Simulation summary

Compound, Symmetry, System, Method, Remark, Result, experiment
Hf₃WO₈, "P-4m2, no. 115", -, PBEsol, -, DOS within ~0.4 eV of EF 0.319 states/eV per atom, -
Ba₂Mn₂As₂O, "P6₃/mmc, no. 194", -, PBE, not the ground state, magnetization M 1.37 Bohr magnetons per atom, -
half-Heusler TaFeSb, -, -1.5% uniaxial strain along [110], PBE, -, E_strain 2.707 meV/atom; uniaxial normal stress (compression negative) -3.237 GPa, -
GaB₃P₄, "Amm2, no. 38", Ima2 order, HSE06@PBE, -, theoretical Eg 0.94 eV, -
AuInSn, P3m1, -, PET-OMat-S (machine-learned potential), doubtful: it relaxed to a cell whose proportions differ from the given one's by over 8%, lowest optical-branch frequency at the BZ center (negative for an imaginary mode) 71.80 cm⁻¹, -
ordered WS₀.₅Se₁.₅, -, free-standing 2D crystal, PBE, -, avg. NN distance rNN 2.483 Å; vertical distance between the top and bottom atoms 3.411 Å; a 3.285 Å; unit cell dimension b 5.685 Å; mean distance between the tungsten site and the 6 closest atoms 2.516 Å, -
Li₃Ga₂, "R-3m, no. 166", -, PW91, -, theoretical Eg 0.00 eV, -
SbVTe₄, "Pmn2₁, no. 31", -1% biaxial strain in the (001) plane, PBE+D3(BJ), -, a 3.571 Å; unit cell dimension b 6.379 Å; length of lattice vector c 13.73 Å; ρ_calc 7.252 g/cm3; avg. NN distance rNN 2.772 Å; distance from tellurium to the closest atom in its first coordination shell 2.699 Å, -
MoSeTe, -, sheet, LAK, doubtful, valence band maximum below the vacuum level 5.71 eV, -
WC-type NbN, -, +1% biaxial strain in the (0001) plane, PBEsol, -, DOS within ~0.2 eV of EF 0.126 states/eV per atom; E_strain 4.931 meV/atom; mean biaxial stress (tension positive) 7.444 GPa, -
ZrMoSi₄, "Cmme, no. 67", -, PET-OMAD-S (machine-learned potential), -, G_Hill 80.76 GPa; Hill Young's modulus EH 206.0 GPa; polycrystalline Poisson's ratio ν (Hill average) 0.275; vL (polycrystal) 6.806 km s⁻¹; transverse wave speed cT in a polycrystalline solid 3.789 km s⁻¹; θD^el 512.4 K, -
Co₂CuAl₅, "Pm, no. 6", -, PBEsol, -, V/N 13.0 Å3/atom, -
K₄CdP₂, "R-3m, no. 166", +1% uniaxial strain along [0001], LDA, doubtful, "orientationally averaged electronic relative permittivity εr,∞ 5.084; mean long-wavelength refractive index 2.255", -
berlinite (AlPO₄), "P3₁21, no. 152", -1.6% biaxial strain in the (0001) plane, PBEsol, -, a 4.907 Å; length of lattice vector c 11.07 Å; ρ_calc 2.631 g/cm3; avg. NN distance rNN 1.569 Å; distance from aluminum to the closest atom in its first coordination shell 1.742 Å; longest Al bond length in the first coordination shell 1.750 Å, "unstrained AlPO4 (berlinite, P3121): a = 4.942 Å (298 K, X-ray diffraction); unstrained AlPO4 (trigonal, P3121): density 2.566 g/cm³ (293 K)"
MgIn₂Se₄, "R-3m, no. 166", -, PBE+D3(BJ), -, V/N 27.0 Å3/atom, -
TiMoS₄, "P-6m2, no. 187", +3% biaxial strain in the (0001) plane, PBE+D3(BJ), -, theoretical Eg 0.00 eV, -
ScBiAl₂O₆, "R3, no. 146", -, LDA, -, mh* (harmonic average over directions) 1.641 m0, -
As, Im-3m, -, PBEsol, -, incompressibility 96 GPa, "As (R-3m): bulk modulus 41.2 GPa (single crystal, single-crystal X-ray diffraction in helium at room temperature)"
cubic perovskite PbHfO₃, -, -, rSCAN, -, polycrystalline Poisson's ratio ν (Hill average) 0.276; vL (polycrystal) 5.522 km s⁻¹; transverse wave speed cT in a polycrystalline solid 3.070 km s⁻¹; θD^el 423.0 K, -
MgAl₂S₂Se₂, "R-3m, no. 166", "-2.4% biaxial strain in the (0001) plane, other dimensions held", PBE+D3(BJ), -, effective mass of electrons 0.42 m0, -
V₂TaNbO₈, "Immm, no. 71", -0.8% uniaxial strain along [001], SevenNet-0 (machine-learned potential), -, E_strain 0.149 meV/atom; uniaxial normal stress (compression negative) -0.429 GPa, -
HfSeO₅, "Pnma, no. 62", -, PBE, -, ρ_calc 4.526 g/cm3; avg. NN distance rNN 1.730 Å; a 12.11 Å; unit cell dimension b 5.699 Å; length of lattice vector c 7.175 Å; mean distance between the hafnium site and the 6 closest atoms 2.099 Å, -
K₂TaNbO₆, "P4/mmm, no. 123", -, WC, -, "theoretical direct gap Eg,dir 1.957 eV", -
Pb₂GaNbO₆, "Amm2, no. 38", -, r2SCAN, -, V/N 12.9 Å3/atom, -